Calculated properties

| Formula | Space group | Case | Method | Remark | Result | expt. |
|---|---|---|---|---|---|---|
| monoclinic LaPb2F7 | Cm | - | r²SCAN | - | density 7.26 g/cm³; energy above competing phases 8 meV/atom | - |
| trigonal Nb2Mg4O9 | P-3c1 | - | r²SCAN | - | electronic permittivity by r2SCAN 3.80 | - |
| LaOS | Cmce | - | r²SCAN | - | volume 20 Å³/atom | volume = 19.43 Å³/atom (diffraction) |
| tetragonal WCuTlS4 | I-4 | - | r²SCAN+rVV10 | - | density 5.78 g/cm³; energy above competing phases 18 meV/atom; cohesive energy 4.44 eV/atom | - |
| cubic TlPd3 | Pm-3m | - | r²SCAN | - | energy of formation -0.2 eV/atom | - |
| defect chalcopyrite ZnGa2S4 | I-4 | - | r²SCAN | - | volume 21 Å³/atom | - |
| orthorhombic NbGeB | Cmcm | - | r²SCAN+rVV10 | - | energy of formation -0.5 eV/atom | - |
| chalcopyrite zinc tin arsenide | - | - | HSE06+D3 | - | calculated least direct gap 0.91 eV; density 5.68 g/cm³; energy above competing phases -68 meV/atom | band gap = 0.7 eV, density = 5.53 g/cm³ (298 K, pycnometry) |
| crystal of SnO grown under hydrogen at 10^−3 bar, anion share 1 and a temperature of 400 °C, with sodium doping of 10^19.8 per cm³ | - | - | VASP (PBEsol with hybrid band edges) | hydrogen from H2 or its compound with the anion, whichever gives it the lower chemical potential | log10 of the holes per cm³ 19.80; acceptor level 0.0606 eV; log10 of the compensating charge per cm³ 15.61; supersaturation 0.384 eV | - |
| zinc-doped InP with a dopant concentration of 10^18.3 cm⁻³, annealed at 475 °C after growth at 475 °C, an anion share of 0.33 and a hydrogen partial pressure of 10^−1 bar | - | - | HSE (33% exact exchange) defect energies in mass action | - | log10 of the holes per cm³ 17.05; log10 of the compensating charge per cm³ 17.84 | - |
| cubic PtBaGe | P2_13 | - | r²SCAN+rVV10 | - | energy of formation -1.0 eV/atom | - |
| KZrTe2 | R-3m | (01-12) surface | r²SCAN+rVV10 | - | work function 3.7 eV | - |